* C9H5N (space group P-1, No. 2), +1.5% biaxial strain in the (001) plane, other dimensions held: r2SCANh (remark: doubtful: a control may not isolate what it is meant to, or may not be quite as described) calculated smallest direct gap 3.780 eV
* ZnBi2PbO6 (space group R3, No. 146): GW (G0W0 from r2SCAN) calculated smallest direct gap 2.389 eV
* Ga3BiTe2 (space group I4/mmm): HSE06 density of states within about 0.2 eV of the Fermi level 0.315 states/eV per atom
* Sr2IrNi (space group R3m): PET-OMat-S (machine-learned potential) energy of formation -0.22 eV/atom
* Pd2Sn3 (space group P63/mmc, No. 194): HSE06 volume 21.4 Å³/atom
* Al3Cu7 (space group Cm, No. 8): r²SCAN calculated band gap 0.00 eV
* La4AsPTe2 (space group Pmm2, No. 25), -3% biaxial strain in the (001) plane: r²SCAN longest distance from As to its first shell of neighbours 3.071 Å, strain normal to the (001) plane 2.444 %
* CO2 (space group Pbcn, No. 60): r2SCAN+D3(BJ) (remark: doubtful: two programs disagree under rVV10) volume 14.3 Å³/atom; vs expt.: CO2 (Pa-3): volume = 14.82 Å³/atom (150 K, diffraction)
* anti-CdI2-type Ti2O (space group P-3m1, No. 164), -1% uniaxial strain along [1-100]: r²SCAN lattice constant a 2.937 Å, lattice constant c 4.832 Å, density 5.109 g/cm³, mean distance to the nearest neighbour 2.135 Å, shortest distance from O to its first shell of neighbours 2.135 Å, longest distance from O to its first shell of neighbours 2.148 Å; vs expt.: unstrained Ti2O (anti-CdI2 type, P-3m1): a = 2.96 Å (298 K); unstrained Ti2O (hexagonal, P-3m1): density = 5 g/cm³ (X-ray density)
* NaGaW2O8 (space group P-3m1, No. 164): MS0 (remark: doubtful) hole mass (harmonic mean over directions) 2.694 m_e
* NiCu10Al3 (space group P3m1), at 4 GPa: LDA (remark: doubtful) density of states within about 0.4 eV of the Fermi level 0.401 states/eV per atom
* CuAlO2 (space group C2, No. 5): PBEsol (remark: doubtful: the gap is so narrow that the bands may be inverted) mean electron mass 0.64 m_e
* FeCu2Au (space group R-3m, No. 166): PET-OMat-S (machine-learned potential) bulk modulus 142 GPa
* VFe2C (space group Pna21, No. 33): BEEF-vdW calculated band gap 0.00 eV
* Ag3PS4 (space group Pmn21), -3.6% uniaxial strain along [010], other dimensions held: HSE06 calculated smallest direct gap 2.437 eV; vs expt.: unstrained Ag3PS4 (Pmn21): optical gap = 2.43 eV (at room temperature, by diffuse reflectance)
* Mo2Ir (space group Cmcm, No. 63): PBEsol density of states within about 0.2 eV of the Fermi level 0.876 states/eV per atom
* Cu6In2BiSb (space group P-6m2, No. 187): LDA calculated band gap 0.00 eV
* Ca3Sc3Ge2TaO14 (space group P321, No. 150): PBEsol hole mass (harmonic mean over directions) 1.945 m_e
* Mn6NiBi2 (space group P-62m, No. 189), -2% biaxial strain in the (10-10) plane: rev-vdW-DF2 calculated band gap 0.00 eV
* Cl (space group Pbca), at 8 GPa: LDA calculated band gap 0.50 eV
* ordered Mg0.5Zn0.5Se (space group R3m, No. 160), +2.4% biaxial strain in the (10-10) plane: HSE06 calculated band gap 2.44 eV
* VSiO2 (space group R-3m, No. 166): PBEsol volume 9.5 Å³/atom
* Co2Pt (space group P-3m1, No. 164): EAM (force field) volume 12.4 Å³/atom
* RhSn (space group P213), at 4.5 GPa: PBEsol+DMFT largest lasting moment of a d shell in the paramagnet 0.034 μB, largest instantaneous moment of a d shell 1.137 μB, mass enhancement of the quasiparticles 1.091